DFT results

Task: estimate the PET-OMAD-S (machine-learned potential) result for Ag2LaLi4 (I4/mmm).
Answer: V/N 19.1 Å^3/atom

Q: What does r²SCAN give for BaK2Mo2O8 (R-3m) (-2% [1-100] uniaxial strain)?
A: The V/N is 17.0 Å^3/atom.

Q: What does EAM (force field) give for Al2CuTi (P4/mmm) (remark: doubtful: it relaxed to a cell whose proportions differ from the given one's by over 8%)?
A: The V/N is 15.8 Å^3/atom.

Task: estimate the r²SCAN result for K6S2Se (I4/mmm).
Answer: V/N 35.2 Å^3/atom

Task: estimate the PBE0 result for Cs2Li2MgZnS4 (C222).
Answer: V/N 24.1 Å^3/atom

Task: estimate the MACE-MPA-0 (machine-learned potential) result for Cl6CsInPb (P312) (-0.8% [11-20] uniaxial strain).
Answer: V/N 39.7 Å^3/atom

Q: What does PET-OMat-S (machine-learned potential) give for Ca2CoPt3 (C2/m)?
A: The V/N is 18.0 Å^3/atom.

Task: estimate the PBEsol+D3(BJ) result for HgK2Se4Sn (I-42m).
Answer: V/N 25.8 Å^3/atom
In experiments on it, the volume is 28.27 Å³/atom (diffraction).

Task: estimate the r2SCAN+rVV10 result for Sn3S2Se4 (P3m1).
Answer: V/N 25.2 Å^3/atom

Q: What does r²SCAN give for N4TiWZr2 (Pmm2)?
A: The V/N is 10.8 Å^3/atom.

Q: What does rigid-ion Morse (force field) give for Al2GeO5 (Cmcm) (remark: doubtful: it relaxed to a cell whose proportions differ from the given one's by over 8%)?
A: The V/N is 9.8 Å^3/atom.

Q: What does PET-OMat-S (machine-learned potential) give for rutile vanadium(IV) oxide (P42/mnm) (remark: doubtful: it relaxed to a cell whose proportions differ from the given one's by over 8%)?
A: The V/N is 10.3 Å^3/atom.
In the lab, VO2 (P42/mnm) shows a volume of 9.77 Å³/atom (diffraction).